Calculated properties

We ran PBEsol on Al2CuCo in P4/mmm and found that its net magnetization is 0.1 μB/atom. We ran PW91 on TaNbV2O10 in Pm (+2.25% shear strain between [010] and [100]) (remark: doubtful) and found that its average electron effective mass is 1.46 m_0. We ran r2SCAN on NbV3O8 in Cmmm and found that its mean density of states in a window of roughly ±0.4 eV centred on E_F is 0.379 states/eV per atom, its spin polarisation near the Fermi level is 99.71 % and its maximum atom-resolved spin moment is 1.392 μB. When LaTaO4 in P-4m2 is calculated with PBE, the cell volume per atom is 13 Å³/atom. In the lab, LaTaO4 (Cmc21) shows a volume of 13.63 Å³/atom (diffraction). When InAgK2Cl6 in Fm-3m is calculated with PBEsol (remark: without LO-TO splitting), the highest-frequency Γ mode without LO–TO splitting is 294 1/cm. When an atomically thin sheet of PbSeO3 (lead(II) selenite) is calculated with PBE, the ionization potential is 6.3 eV. When Ti2ZrHf2N5 in Imm2 is calculated with PET-OMAD-S (machine-learned potential), the lowest optical phonon frequency at Γ (imaginary shown as negative) is 124.2 1/cm. When SnMgCSe in R3m (-2.4% strain along the [11-20] axis, no transverse cell relaxation) is calculated with MACE-MPA-0 (machine-learned potential) (remark: without LO-TO splitting), the highest-frequency Γ mode without LO–TO splitting is 587 1/cm. When PtTe2 (platinum ditelluride) in P-3m1 is calculated with LDA, the cell volume per atom is 23 Å³/atom. Experiment gives PtTe2 (P-3m1) a volume of 24.43 Å³/atom (diffraction). We ran PBE on HgSnSTe in R3m and found that its theoretical density is 5.448 g/cc, its mean nearest-neighbour (NN) spacing is 2.750 angstrom, its length of lattice vector a is 4.270 angstrom, its cell length c is 27.74 angstrom and its ⟨d⟩ from the Sn site to its 4 NNs is 3.172 angstrom. We ran LDA on Ba2BiNbO6 in P4/mmm (at 3 GPa) and found that its mean density of states in a window of roughly ±0.2 eV centred on E_F is 0.131 states/eV per atom. We ran rev-vdW-DF2 on CuAu-ordered In0.5Ga0.5Sb in P-4m2 and found that its cell volume per atom is 33 Å³/atom. When pyrochlore yttrium zirconate is calculated with PBEsol, the enthalpy of formation is -3.6 eV atom⁻¹. When Y2Zr2O7 (Fm-3m) is measured, the formation enthalpy is -985.18 kcal/mol (298 K). We ran PBE on cubic SrZrO3 in Pm-3m (remark: doubtful) and found that its directional harmonic mean hole mass ⟨1/m_h*⟩⁻¹ is 1.296 m_0. We ran PET-OMat-S (machine-learned potential) on ordered Hf0.25Ti0.75Si in Pmmm (P = 5 GPa) and found that its cell volume per atom is 15 Å³/atom. We ran WC on MgLi in P4/mmm and found that its mean density of states in a window of roughly ±0.2 eV centred on E_F is 0.410 states/eV per atom and its average electron speed at the Fermi level is 9.131 10⁵ m/s. When an atomically thin sheet of PtNiO4 (+4% equibiaxial in-plane strain) is calculated with PBEsol, the mean nearest-neighbour (NN) spacing is 1.944 angstrom, the height difference Δz between the highest and lowest atoms is 1.770 angstrom, the shortest O–neighbor distance in the first coordination shell is 1.915 angstrom and the longest O bond length in the first coordination shell is 2.029 angstrom. When ZnCoFeSi in F-43m is calculated with PET-OMat-S (machine-learned potential), the enthalpy of formation is 0.0 eV atom⁻¹. We ran PBEsol on ordered GaP0.5Sb0.5 in P-4m2 and found that its lowest optical phonon frequency at Γ (imaginary shown as negative) is 69.80 1/cm. We ran PET-OMat-S (machine-learned potential) on L12 Pd3Pt (fixed MnPd3 cell) and found that its longitudinal wave velocity of the polycrystalline aggregate is 4.287 km/s, its S-wave velocity of the polycrystalline material is 1.856 km/s and its Debye temperature from elastic constants is 252.8 K. When Zr3Ge3N8 in R3 (+1.6% isotropic strain within the (0001) plane) is calculated with PBE, the length of lattice vector a is 10.25 angstrom, the cell length c is 6.449 angstrom, the theoretical density is 5.128 g/cc, the mean nearest-neighbour (NN) spacing is 1.924 angstrom, the shortest N–neighbor distance in the first coordination shell is 1.861 angstrom and the longest N bond length in the first coordination shell is 2.091 angstrom. We ran PBE on In3Y2BN6 in Cm and found that its cell volume per atom is 15 Å³/atom. When CdPb3Te4 in Imma is calculated with GFN1-xTB (tight binding), the S-wave velocity of the polycrystalline material is 2.012 km/s and the Debye temperature from elastic constants is 215.7 K. When Ni2CaO4 in I41/a is calculated with PBEsol, the calculated energy band gap is 0.0 eV.